DFT results

formula  space group  case  experiment  theory  remark  result
BaNb2O6  C2221  O vacancy, site 8c at -0.0 0.16 0.61, in the growth that favours it most  -  r²SCAN with HSE06 band edges  further charges may be stable; The perfect crystal gains by a distortion that a defect or a carrier set off in another calculation, so it is probably unstable at 0 K, and these numbers are for the undistorted form  E_f(q = +2, EF = E_VBM) -6.89 eV; E_f(q = +1, EF = E_VBM) -2.93 eV
polar orthorhombic hafnium oxide  Pca21  In substituting for Hf  -  r²SCAN with HSE06 band edges  further charges may be stable  acceptor level (-/0) above Ev 0.82 eV; acceptor level (-/0) below Ec 5.26 eV
Bi2Fe0.5Al3.5O9  Pbam  random alloy  -  r²SCAN+U  -  E_form -2.6 eV/atom
ordered In0.25Ga1.75O3  P-1  Mg substituting for In  -  HSE06  further charges may be stable  acceptor level (-/0) above Ev 0.86 eV; acceptor level (-/0) below Ec 3.07 eV
Ba6SrZr(BO3)6  R-3  Ni substituting for Zr  -  r²SCAN with HSE06 band edges  further charges may be stable  acceptor level (-/0) above Ev 1.69 eV; acceptor level (-/0) below Ec 4.19 eV; double acceptor level (2-/-) above Ev 2.05 eV; double acceptor level (2-/-) below Ec 3.83 eV; triple acceptor level (3-/2-) above Ev 5.30 eV; triple acceptor level (3-/2-) below Ec 0.58 eV
TiSiO4 (titanium orthosilicate)  F-43m  (100)-oriented surface, top layer half a plane of O, then Ti, from the bulk band edges  -  HSE06  -  CBM depth below vacuum 2.7 eV
ZnAlSbTe  R3m  vacant Zn site  -  HSE06  further charges may be stable  double acceptor level (2-/-) above Ev 0.72 eV; double acceptor level (2-/-) below Ec 1.33 eV
β-ditantalum nitride  -  neutral vacant Ta site, Ta-rich  -  r2SCAN  -  defect formation energy 2.6 eV
Cs3IO5  Cmcm  Sr on Cs's site, site 8e at 0.27 0 0  -  r²SCAN with HSE06 band edges  -  donor level (0/+) above Ev 2.78 eV; donor level (0/+) below Ec 1.20 eV; acceptor level (-/0) above Ev 3.12 eV; acceptor level (-/0) below Ec 0.86 eV
CsFe2Se3(130) surface  Cmcm  top layer Se, then Se, from the bulk band edges  -  HSE06  -  ionization potential (IP) 5.8 eV
anatase titanium dioxide  -  N substituting for O adjacent to a vacant O site  -  HSE06  N_O–v_O(+7) may not be converged; a level of N_O–v_O may be missing  metastable transition level (6+/7+) above Ev 2.16 eV; metastable transition level (6+/7+) below Ec 1.49 eV
Al2Sn(BO3)2F2  I41/amd  Sb substituting for Sn  -  r²SCAN with HSE06 band edges  further charges may be stable  PL FWHM (300 K, hole capture, initial charge 0) 0.85 eV
FePt0.5Pd0.5  P4/mmm  random alloy  -  r2SCAN  -  average Fe–Pt nearest-neighbor distance 2.67 angstrom; average Fe–Pd nearest-neighbor distance 2.69 angstrom; mean nearest-neighbour Pt–Pt distance 2.74 angstrom; average Pt–Pd nearest-neighbor distance 2.73 angstrom; mean nearest-neighbour Pd–Pd distance 2.73 angstrom
Hf2Fe12P7(0001) surface  P-6  top layer HfFe6P3, then HfFe6P4  -  r2SCAN  -  work function Φ 4.5 eV
Y2V2O7  Fd-3m  -  -  r²SCAN+U  -  mean atomic volume 11 Å^3/atom
SbO(AsO4)  P212121  Mo substituting for As  -  r²SCAN with HSE06 band edges  further charges may be stable  number of singly occupied orbitals in the +1 charge state 0.00; number of singly occupied orbitals in the 0 charge state 1
TiNb3N4(111) surface  Pm-3m  top layer half a plane of N, then TiNb3  -  r2SCAN  -  work function Φ 5.0 eV
1T'-molybdenum ditelluride  -  -  formation enthalpy = -84 kJ/mol (powder, 298.15 K, quoted from O'Hare and Hope)  r²SCAN+rVV10  -  E_form -0.3 eV/atom
alpha-SnSe  Pnma  As on Se's site, in the growth that favours it most  -  r²SCAN+rVV10 with HSE06 band edges  further charges may be stable  E_f(q = 0, EF = E_VBM) 0.87 eV; E_f(q = -1, EF = E_VBM) 0.88 eV
InNbO4 (indium niobate)  C2/m  In-on-Nb antisite  -  r²SCAN with HSE06 band edges  further charges may be stable  acceptor level (-/0) above Ev 1.30 eV; acceptor level (-/0) below Ec 3.76 eV; double acceptor level (2-/-) above Ev 2.06 eV; double acceptor level (2-/-) below Ec 2.99 eV
stannite copper cadmium germanium sulfide(110) surface  -  top layer half a plane of Cu, then S  -  r2SCAN  -  surface formation energy 0.7 J/m2
NiCr3(SO4)6(01-12) surface  R3  top layer half a plane of O, then O  -  r2SCAN  -  work function Φ 8.0 eV
Sr3Sc2O6(001) surface  I4/mmm  top layer O, then Sr, from the bulk band edges  -  HSE06  -  ionization potential (IP) 5.4 eV
CdC4N2H4Cl2  C2/m  Cl vacancy, in equilibrium with the phases into which the crystal would decompose  -  r²SCAN+rVV10 with HSE06 band edges  further charges may be stable  E_f(q = +1, EF = E_VBM) -1.65 eV; E_f(q = -1, EF = E_VBM) 5.18 eV
La5Ni2Al3(100) surface  Cmcm  top layer La, then Al  -  r2SCAN  -  work function Φ 2.5 eV
monoclinic ZrO2  P21/c  C on O's site next to interstitial F  -  r2SCAN  C_O–F_i(+2) can rearrange into a lower defect; C_O–F_i(0) can rearrange into a lower defect; the host may rearrange around C_O–F_i(0); C_O–F_i can rearrange into a lower defect  transition level (0/2+) above Ev 2.19 eV
C2H5CuO4P  P21/c  -  -  r²SCAN+rVV10  -  monolayer thickness excluding van der Waals radii 10.33 angstrom; layer-to-layer distance in the crystal 9.64 angstrom; minimum interlayer atom–atom distance 2.46 angstrom
RbNaS  P4/nmm  vacant Na site, at the chemical potential limit most favorable to the defect  -  r²SCAN+rVV10 with HSE06 band edges  further charges may be stable  defect formation enthalpy with the Fermi energy at midgap 0.40 eV
Na2S2O7 (sodium pyrosulfate)  P-1  (100)-oriented surface, top layer half a plane of O, then half a plane of O and O, from the bulk band edges  -  HSE06  -  CBM depth below vacuum 2.3 eV
CsLiCN2  P2/c  vacant N site  -  HSE06  -  donor level (0/+) above Ev 3.27 eV; donor level (0/+) below Ec 0.75 eV; acceptor level (-/0) above Ev 3.76 eV; acceptor level (-/0) below Ec 0.25 eV
wurtzite-stannite CZTS(210) surface  -  top layer Cu2ZnSnS4, then Cu2ZnSnS4, from the bulk band edges  Cu2ZnSnS4 (I-4): ionisation energy = 5.28 eV (single crystal, XPS)  r2SCAN  -  ionization potential (IP) 5.4 eV
Si (silicon)  -  migration of the Ag interstitial, +1 charge state  -  RPA+ on r²SCAN's orbitals  -  energy barrier for migration in three dimensions 0.38 eV